{"formula": "Pb2SnSe2Te", "sg": "P3m1", "xc": "GW (G₀W₀@HSE06)", "calculated bandgap [eV]": 0.67}
{"formula": "MnCo7", "sg": "Fm-3m", "xc": "vdW-DF-cx+SOC", "magnetization M [μB per atom]": 1.72}
{"formula": "Rb2AuCuSe2", "sg": "C2/m", "xc": "HISS", "calculated bandgap [eV]": 2.62}
{"formula": "ordered InP0.5Sb0.5", "sg": "C2/m", "xc": "BEEF-vdW", "mean atomic volume [Å³ per atom]": 25.7}
{"formula": "Cu3Ga", "sg": "Fm-3m", "xc": "HSE06", "enthalpy of formation [eV/atom]": -0.12}
{"formula": "ScCo2Sn", "sg": "Fm-3m", "observed": "ordered moment = 0.55 μB (for Co, magnetization at 5 K)", "xc": "HSE06", "N(E) within ~0.2 eV of E_F [states/eV per atom]": 0.494, "spin polarisation near the Fermi level [%]": -56.35, "maximum local spin moment [Bohr magnetons]": 1.797}
{"formula": "ScBC", "sg": "P6_3/mmc", "xc": "r²SCAN+D3(BJ)-ATM", "mean atomic volume [Å³ per atom]": 8.9}
{"formula": "Au2ZnSiTe4", "sg": "I-4", "xc": "r2SCAN", "softest optical mode frequency at q = 0 (negative if unstable) [cm^-1]": 16.92}
{"formula": "Pb2MgSSe2", "sg": "Imm2", "case": "ε_[100] = -0.75%, uniaxial", "xc": "r2SCAN", "remark": "without LO-TO splitting", "top zone-centre optical mode [cm^-1]": 221}
{"formula": "Zn6S3Te2Se", "sg": "C2", "xc": "PBEsol", "bulk elastic modulus [GPa]": 64}
{"formula": "Tl4SbAsBi2", "sg": "I-4", "xc": "LDA", "remark": "doubtful: it includes the strain energy of another functional's geometry", "enthalpy of formation [eV/atom]": 0.20}
{"formula": "ordered Cs0.25Li0.75Cl", "sg": "Cmmm", "xc": "PBEsol", "average ε_∞": 2.934, "directionally averaged long-wavelength refractive index": 1.713}
{"formula": "NbSe3S8", "sg": "C2", "xc": "rVV10", "remark": "doubtful: the cell and its end members may not have kept one structure", "mixing energy relative to SeS2 and NbS2 in the C2 structure [meV atom⁻¹]": 191.4}
{"formula": "TiSiO4", "sg": "I4_1md", "xc": "HISS", "hole conductivity effective mass (directional harmonic mean) [m0]": 1.476}
{"formula": "Rb2NaZnF6", "sg": "Fm-3m", "xc": "LDA", "remark": "doubtful: it includes the strain energy of another functional's geometry", "enthalpy of formation [eV/atom]": -2.59}
{"formula": "SrSiTeO6", "sg": "P-6c2", "xc": "DD-r²SCANH", "calculated bandgap [eV]": 7.12}
{"formula": "Ba2AuIn3", "sg": "Cm", "xc": "r²SCAN+SOC", "mean atomic volume [Å³ per atom]": 30.9}
{"formula": "Ac4AsPH4Br2", "sg": "C2/m", "xc": "r2SCAN", "mean atomic volume [Å³ per atom]": 22.9}
{"formula": "NaBaOH", "sg": "P4/nmm", "xc": "PBEsol", "remark": "doubtful: the cell is unstable against strain in DFT", "elastic stiffness constant C11 [GPa]": -673.6, "elastic stiffness constant C12 [GPa]": 784.0, "elastic stiffness constant C13 [GPa]": 18.48, "elastic stiffness constant C33 [GPa]": 75.59, "elastic stiffness constant C44 [GPa]": 21.21}
{"formula": "Co4Ni", "sg": "Immm", "case": "biaxially strained by +2.4% in the (100) plane", "xc": "PBEsol", "magnetization M [μB per atom]": 1.45}
{"formula": "CaCu2SiS4", "sg": "I-42m", "xc": "HSEsol", "mean atomic volume [Å³ per atom]": 19.3}
{"formula": "Pb2HfTiO6", "sg": "Imm2", "case": "at 12 GPa", "xc": "r2SCAN", "mean atomic volume [Å³ per atom]": 13.0}
{"formula": "Cu2HgSnSeTe3", "sg": "Cm", "xc": "MACE-MPA-0 (machine-learned potential)", "remark": "without LO-TO splitting", "top zone-centre optical mode [cm^-1]": 181}
{"formula": "Ni5ZnSe", "sg": "P4/mmm", "xc": "SevenNet-l3i5 (machine-learned potential)", "remark": "without LO-TO splitting", "top zone-centre optical mode [cm^-1]": 251}